* monoclinic Be4ReN5 (space group P2_1, no. 4): r2SCAN calculated energy gap 1.98 eV
* Th3Ni4Sb4 (space group I-42m): r2SCAN magnetization M 0.00 Bohr magnetons per atom
* chalcopyrite-type NaPN2: HSE06 calculated E_g^dir 6.32 eV
* tetragonal EuRhCuP2 (space group P4/nmm, no. 129): r2SCAN maximum local moment m_max 6.72 μ_B, magnetization 0.00 T, magnitude of the spin polarization at the Fermi level 0.0 %, lowest energy among non-FM spin configurations, referenced to FM -7 meV per magnetic atom
* orthorhombic Ba9Pd (space group Immm, no. 71): r2SCAN E_form -0.06 eV atom⁻¹
* cubic barium zirconate: G0W0@r2SCAN calculated difference between the direct and fundamental G0W0 band gaps without excitonic effects 0.31 eV
* monoclinic Li3OsO4 (space group P2/c, no. 13): r2SCAN average volume per atom 9.0 A^3/atom
* tetragonal BaSmMn2O5 (space group P4/mmm, no. 123): HSE06 mass per unit volume 6.64 g/cm³, ΔE vs. competing phases -13 meV per atom
* trigonal CaGeF6 (space group P-31c, no. 163): DD-r2SCANH with spin-orbit coupling calculated energy gap 13.15 eV
* monoclinic yttrium titanium tantalate (space group Cm, no. 8): r2SCAN E_form -3.46 eV atom⁻¹
* Cs2CoPdF6 (space group P4/mmm): r2SCAN+U average volume per atom 15.9 A^3/atom
* Li3Mg2OsO6 (space group C2/m): r2SCAN magnetization M 0.00 Bohr magnetons per atom
* trigonal indium selenoiodide (space group P3m1, no. 156): a learned potential, harmonic, on a structure that the potential relaxed and DFT didn't wavenumber of the lowest-lying q = 0 optical phonon computed with an ML potential (negative for an unstable mode) 39 cm^-1, MLIP highest zone-center phonon frequency without the non-analytical correction 197 cm^-1, minimum phonon frequency over cell-doubling q-points with a machine-learned interatomic potential (negative values denote imaginary frequencies) 17 cm^-1, MLIP minimum phonon frequency ω_min (negative if imaginary, otherwise 0) 0 cm^-1, MLIP maximum phonon frequency 223 cm^-1, ⟨ω_ph⟩ (ML potential) 112 cm^-1
* cubic Lu3Ni3Pb4 (space group I-43d, no. 220): r2SCAN magnetization M 0.00 Bohr magnetons per atom
* orthorhombic Li3MgMn2N3 (space group Imm2, no. 44): r2SCAN+rVV10 E_form -0.61 eV atom⁻¹
* monoclinic silicon disulfide (space group P2_1/c, no. 14): rev-vdW-DF2 average volume per atom 22.8 A^3/atom [expt.: SiS2 (I-42d): volume 21.34 Å³/atom (diffraction)]
* monoclinic UNbO4Cl2 (space group P2_1/m, no. 11): r2SCAN+rVV10 maximum local moment m_max 0.84 μ_B, magnetization 0.00 T, lowest energy among non-FM spin configurations, referenced to FM -1 meV per magnetic atom
* V3O5 (space group Cmcm): PBE magnetization M 0.62 Bohr magnetons per atom
* tetragonal cadmium diphosphide (space group I4_122, no. 98): r2SCAN+rVV10 mass per unit volume 4.38 g/cm³, ΔE vs. competing phases 10 meV per atom, cohesive energy per atom 2.97 eV atom⁻¹ [expt.: CdP2 (α, Pna21): density 4.18 g/cm³ (single crystal, X-ray)]
* rhombohedral manganese fluorosilicate (space group R-3, no. 148): r2SCAN+U (remark: the magnetic order is undecided) magnetization M 0.00 Bohr magnetons per atom
* tetragonal TlS (space group I4/mcm): r2SCAN+rVV10 calculated energy gap 0.60 eV [expt.: band gap 0.9 eV]
* triclinic S3O4Cl4 (space group P1, no. 1): r2SCAN+D3 E_form -0.68 eV atom⁻¹
* monoclinic Li2Ni2TeO6 (space group C2, no. 5): r2SCAN+U maximum local moment m_max 1.68 μ_B, magnetization 0.00 T, lowest energy among non-FM spin configurations, referenced to FM -3.3 meV per magnetic atom
* NaOH·4H2O (space group Imm2): r2SCAN+rVV10 E_form -1.15 eV atom⁻¹